DFT results

We ran r2SCAN on Cs2Ga3 (I4/mmm) and found that its volume is 32.1 Å³/atom.
We ran r2SCAN on ordered Mg0.5Zn1.5Ag (No. 12) and found that its volume is 15.9 Å³/atom.
When Cs2RbCoF6 (No. 71) is calculated with r²SCAN+U, the volume is 19.4 Å³/atom.
When Er5Rh4Ge10 (No. 127) is calculated with r2SCAN, the volume is 18.7 Å³/atom.
When Li2Ga (No. 63) is calculated with r2SCAN, the volume is 15.3 Å³/atom. Experiment gives it a volume of 15.83 Å³/atom (diffraction).
We ran r²SCAN+rVV10 on Cs2Bi3 (Fmmm) and found that its volume is 46.3 Å³/atom.
When Cs2NaFeH6 (P-3m1) is calculated with r2SCAN, the volume is 18.6 Å³/atom.
When YCd2 (No. 191) is calculated with r2SCAN, the volume is 24.3 Å³/atom. Experiment gives YCd2 (P-3m1) a volume of 24.09 Å³/atom (diffraction).